DFT results

Bi2MgSnO6 (space group R3) | HSEsol | average volume per atom: 13.0 A^3/atom
CuFe$_2$V$_3$O$_{12}$ (space group P-1) | r2SCAN+U | heat of formation: -1.86 eV/atom
SrGa$_3$Ge (space group I4mm) | r2SCAN+rVV10 | heat of formation: -0.42 eV/atom
Ba$_5$Mg$_4$Ag$_4$ (space group I4/m) | r²SCAN | minimum over directions of the phonon-limited resistivity ρ at 300 K (r2SCAN, with SOC correction if any): 46.88 μΩ-cm
In$_5$Te$_3$ (space group Cmcm) | r2SCAN+rVV10 | average volume per atom: 29.6 A^3/atom
CaLaMnTaO6 (space group Pc) | r²SCAN | crystal density: 6.64 g/cm^3 | E$_{coh}$: 6.60 eV/atom
monazite-type BiPO4 (space group P21/c) | r²SCAN | ε$_∞$ (r2SCAN): 4.18
NiV2S4 (space group C2/m) | r²SCAN | average volume per atom: 16.1 A^3/atom
Ga$_6$Se$_7$ (space group P2$_1$/m) | r²SCAN | crystal density: 5.13 g/cm^3 | formation energy with respect to competing phases: 185 meV/atom | E$_{coh}$: 3.18 eV/atom
CaIrF$_6$ (space group R-3) | r²SCAN | heat of formation: -2.64 eV/atom
BaPd$_2$S$_4$ (space group P2$_1$/m) | r²SCAN | net spin moment: 0.00 μB/atom
LuMoO4 (space group P-1) | r2SCAN0 | average volume per atom: 12.4 A^3/atom
SrPdTeO$_6$ (space group P312) | r²SCAN | crystal density: 5.47 g/cm^3 | formation energy with respect to competing phases: -65 meV/atom | E$_{coh}$: 4.32 eV/atom
GaAl2N3 (space group Cm) | r2SCAN with the gap of HSE06, with independent particles | film k at 193 nm: 0.25 | n$_{film}$(193 nm): 2.60
PbLa2Se4 (space group I-42d) | r2SCAN+rVV10 | G: 29 GPa | elastic modulus: 76 GPa
HfGe (010) surface (space group Cmcm) | r²SCAN | surface energy γ: 1.10 J/m2
BiGaSe3 (space group P21/m) | r2SCAN's bands fitted to HSE06's (with spin-orbit coupling) | band-gap energy of the bands employed, from HSE06 with spin-orbit coupling (SOC): 1.21 eV
NiGeO$_3$ (0001) surface (space group R-3) | r2SCAN+U | surface energy γ: 1.05 J/m2
AlSiP (space group R3m) | perturbation theory (r2SCAN) | electronic contribution to the dielectric constant as entered in AMSET: 9.0
monoclinic Sc$_2$O$_3$ | r²SCAN | crystal density: 4.14 g/cm^3 | formation energy with respect to competing phases: 66 meV/atom | E$_{coh}$: 7.11 eV/atom [expt.: density = 4.163 g/cm³ (monoclinic); Sc2O3 (Ia-3): cohesive energy = 7.07 eV per atom (heats of formation)]
Ra2MnS3 (space group Pnma) | HSE06 | calculated band gap E$_g$: 2.96 eV
Li2Mg3Si2 (space group R3m), gap: own, wavelength: 589, thickness: 500 | r²SCAN | calculated absorption onset relative to the band gap: 1.00 eV | calculated Kane parameter E$_p$ for the transition across the lowest direct bandgap: 0.08 eV | 589 nm refractive index: 4.54 | birefringence (λ = 589 nm): 0.112
ordered Cd$_{0.2}$Zn$_{0.8}$O (space group Cmc2$_1$) | r²SCAN | average volume per atom: 12.6 A^3/atom
LiMnVF$_6$ (space group P321) | r2SCAN+U, with PBEsol+U's ε∞ | highest Γ-point phonon frequency including LO–TO splitting: 613 cm⁻¹
Ba$_8$Bi$_4$O$_3$ (space group C2) | HSE06 | calculated band gap E$_g$: 0.00 eV
K$_2$GeTe$_4$ (space group P2$_1$/c) | the Bethe-Salpeter equation (on r2SCAN's bands, from G0W0's gap) | calculated optical gap (first bright exciton, based on the G₀W₀ band gap): 2.20 eV
orthorhombic PdGe | r²SCAN | average volume per atom: 16.1 A^3/atom [expt.: volume = 15.75 Å³/atom (diffraction)]
SrY$_2$O$_4$ (space group Pnma) | HSE06 | maximum directional lattice thermal conductivity κ$_{lat}$ at T = 300 K (BTE with HSE06 force constants): 6.68 W/m-K | relative increase in HSE06 κ$_{ph}$ at T = 300 K with all elements monoisotopic: 0.25 %
Ca$_2$Mn$_3$O$_8$ (space group C2/m) | Boltzmann equation in the hybrid HSE06 (remark: without scattering by spins) | ratio of κ$_L$ along the most conductive direction to that along the least conductive at 300 K (Boltzmann transport, HSE06): 1.77 | κ$_L$ along the lowest-κ direction at 300 K (HSE06, BTE): 11.99 W/m-K | average lattice thermal conductivity at 300 K from the Boltzmann transport equation (HSE06): 17.06 W/m-K | κ$_l$,avg (HSE06, T = 300 K, grain size 50 nm): 7.9 W/m-K
Sn$_3$Se$_3$S (201) surface (space group P2$_1$/m) | r2SCAN+rVV10 | surface energy γ: 0.26 J/m2
NdZnBi$_2$ (space group P4/nmm) | r2SCAN+rVV10 | heat of formation: -0.51 eV/atom
ordered Ga$_{0.5}$Al$_{0.5}$Sb (space group R3m) | a calculation of effective masses (r2SCAN on HSE06's structure, without spin-orbit coupling) | splitting between the top two valence bands at the VBM: 0.00 eV